Computed values

Task: estimate the HSE06 result for orthorhombic ordered Sn₀.₄Ge₀.₆Se₀.₂Te₀.₈ (Imm2).
Answer: mean atomic volume 28.8 A^3/atom

Task: estimate the HISS result for orthorhombic Ni₅Sn (Cmmm).
Answer: mean atomic volume 11.6 A^3/atom

Task: estimate the TPSS result for cubic CaAu₂In (Fm3̄m).
Answer: mean atomic volume 21.3 A^3/atom

As measured, MoP (P-6m2) has a volume of 14.35 Å³/atom (diffraction).
Q: What does PET-MAD-S 1.6 (machine-learned potential) give for orthorhombic MoP (Cmcm)?
A: The mean atomic volume is 13.8 A^3/atom.

Q: What does PET-OMAD-S (machine-learned potential) give for rhombohedral ordered GaAs₀.₆₂₅Sb₀.₃₇₅ (R3m)?
A: The mean atomic volume is 24.8 A^3/atom.

Task: estimate the HISS result for monoclinic PtAu₃ (C2/m).
Answer: mean atomic volume 16.8 A^3/atom

Task: estimate the PET-OMat-S (machine-learned potential) result for Mn3Pt2 (P4/mmm) (-1% uniaxial strain along [100]) (remark: not the ground state).
Answer: mean atomic volume 14.5 A^3/atom

Q: What does r2SCAN+D4 give for trigonal BaBeSbH (P3m1)?
A: The mean atomic volume is 21.2 A^3/atom.

Q: What does r²SCAN give for rhombohedral TcAgF₆ (R3̄)?
A: The mean atomic volume is 14.4 A^3/atom.

Task: estimate the PET-MAD-S 1.6 (machine-learned potential) result for Cu6ZnGa (P-6m2).
Answer: mean atomic volume 12.0 A^3/atom

Task: estimate the GGA-PBEsol result for K3Ta2BiO9 (P-3m1) (+1.5% biaxial strain in the (0001) plane).
Answer: mean atomic volume 13.4 A^3/atom

Task: estimate the r2SCAN+rVV10 result for ThNI (P4/nmm).
Answer: mean atomic volume 26.1 A^3/atom